First-principles data

compound, symmetry, system, functional, remark, result, measured
MnFePt3Ni3, P-4m2, +1.5% biaxial strain in the (001) plane, PBE, -, unit-cell edge length a 3.804 Å; c-axis length 7.431 Å; volumetric mass density 13.47 g/cc; average distance from each atom to its closest neighbor 2.610 Å; min. Mn–1NN distance 2.690 Å; first-shell Mn bond distance (max.) 2.740 Å, -
monoclinic HfO2, P21/c, -, PBE, doubtful: it includes the strain energy of another functional's geometry, energy relative to the fluorite phase -80.10 meV/atom, -
WMoSe₄, P-6m2, -, PBE0, -, calculated E_gap 2.07 eV, "Mo0.5W0.5Se2 (monolayer, P63/mmc): optical gap = 1.63 eV (monolayer, 12 K, photoluminescence)"
Pd3Au3Al2, R-3m, -, MACE-MPA-0 (machine-learned potential), -, V/N 16.8 A^3/atom, -
NaCsGeF₆, F-43m, on the lattice of NaTlGeF6, GW (G0W0@PBEsol), -, calculated E_gap 10.51 eV, -
Cu₂InAlO₄, C2/m, +1% biaxial strain in the (001) plane, HSE06, -, calculated Eg (direct) 2.561 eV, -
HfPt₂Se₆, P-3m1, +0.5% uniaxial strain along [1-100], PBE+D3(BJ), -, average DOS within approximately ±0.2 eV of the Fermi level 0.131 states/eV per atom; E(ε) − E(0) 0.202 meV/atom; longitudinal stress in uniaxial tension (+) or compression (−) 0.605 GPa, -
Zr₃NbC₄, R-3m, "+2% biaxial strain in the (0001) plane, other dimensions held", SevenNet-0 (machine-learned potential), -, E(ε) − E(0) 17.01 meV/atom; mean in-plane normal stress in the tension-positive convention 10.31 GPa, -
BeFeNi2, P4/mmm, +2.25% biaxial strain in the (001) plane, PBE, -, V/N 10.3 A^3/atom, -
zinc-blende ZnS, -, +1.5% biaxial strain in the (001) plane, PBE+D3(BJ), -, V/N 19.5 A^3/atom, unstrained ZnS (F-43m): volume = 19.78 Å³/atom (diffraction)
TaMoN₂, P-6m2, -, MACE-MPA-0 (machine-learned potential), -, Hill-averaged shear modulus GH 147.1 GPa; Hill-averaged Young's modulus 390.9 GPa; single-crystal elastic constant C11 579.8 GPa; single-crystal elastic constant C12 265.6 GPa; single-crystal elastic constant C13 247.8 GPa; single-crystal elastic constant C33 757.4 GPa, -
SrSc₂TiO₆, P4/mmm, -, MACE-MPA-0 (machine-learned potential), without LO-TO splitting, maximum zone-center phonon frequency (no LO-TO splitting) 789 1/cm, -
NbTi3C4, Pmmm, -, PBE, -, calculated E_gap 0.00 eV, -
ZnBi₂SnO₆, Cm, -, PBE, -, average distance from the Zn site to its 3 nearest neighbors 2.000 Å, -
rutile VO2, P42/mnm, -, PBEsol, doubtful, average DOS within approximately ±0.2 eV of the Fermi level 0.809 states/eV per atom, -
OsCoSb₄, P2/m, +1% biaxial strain in the (001) plane, LDA, -, V/N 20.5 A^3/atom, -